Simulation summary

Task: estimate the GW (G0W0 from PBE) result for NbNaO3 [Amm2, #38].
Answer: calculated smallest direct gap 4.418 eV
As measured, NbNaO3 (Pbcm) has a smallest direct gap of 4.45 eV (295 K, spectroscopic ellipsometry).

Task: estimate the HSE06@PBE result for Ca2Rb2AsSb [P4mm, #99] (+0.5% biaxial strain in the (001) plane).
Answer: calculated smallest direct gap 2.143 eV

Task: estimate the HSE06 result for SnTiSr2O6 [Fm-3m, #225] (+2% biaxial strain in the (001) plane).
Answer: calculated smallest direct gap 4.588 eV

Task: estimate the PBEsol result for ZnCdMg2S4 [Pm, #6] (+2.25% biaxial strain in the (010) plane).
Answer: calculated smallest direct gap 1.779 eV

Q: What does HSE06 give for ordered W0.5Mo0.5Si2 [P2, #3] (-3% biaxial strain in the (001) plane)?
A: The calculated smallest direct gap is 1.119 eV.

Task: estimate the r2SCAN result for NbAlSr2O6 [P4/mmm, #123] (-3% biaxial strain in the (100) plane).
Answer: calculated smallest direct gap 1.271 eV

Task: estimate the PBEsol result for a sheet of BiInSe3 (+3.6% uniaxial strain in its plane, at right angles to a shortest lattice vector, other dimensions held).
Answer: calculated smallest direct gap 0.743 eV

Q: What does PBE0@PBE give for InB7N8 [Amm2] (at 2 GPa)?
A: The calculated smallest direct gap is 3.154 eV.

Q: What does HSE06 give for a sheet of Sn2NBr?
A: The calculated smallest direct gap is 1.012 eV.

Task: estimate the PBEsol result for wurtzite CdSe [P63mc].
Answer: calculated smallest direct gap 0.531 eV
When it is measured, the band gap is 1.73 eV (wurtzite, at Γ).

Q: What does HSE06@PBE give for SiO2 [Ima2, #46] (at 16 GPa)?
A: The calculated smallest direct gap is 7.741 eV.
Experiment gives SiO2 (P42/mnm) at ambient pressure an optical gap of 8.75 eV (single crystal, 290 K, optical absorption threshold).

Q: What does PBEsol+D3(BJ) give for Al6ZnSiN8 [Pm, #6] (+0.75% biaxial strain in the (010) plane)?
A: The calculated smallest direct gap is 3.621 eV.

Q: What does GW (G0W0 from LDA) give for wurtzite AlP [P6_3mc, #186] (at 0.5 GPa)?
A: The calculated smallest direct gap is 3.257 eV.
Experiment gives AlP (zincblende, F-43m) at ambient pressure a smallest direct gap of 3.63 eV (4 K, optical).

Task: estimate the HSE06@PBE result for MoWS2Se2 [Pm, #6] (-0.5% biaxial strain in the (001) plane).
Answer: calculated smallest direct gap 1.591 eV
Measurements on MoWS2Se2 (alloy, P63/mmc) find an optical gap of 1.74 eV (nanostructure, UV-Vis absorbance).

Task: estimate the PBEsol result for TaYO4 [P-4m2, #115] (at 1.5 GPa).
Answer: calculated smallest direct gap 2.793 eV
In the lab, TaYO4 (C2/c) at ambient pressure shows a band gap of 5.0 eV (transmittance).

Task: estimate the optB88-vdW result for AlLiO2 [R3m, #160].
Answer: calculated smallest direct gap 5.358 eV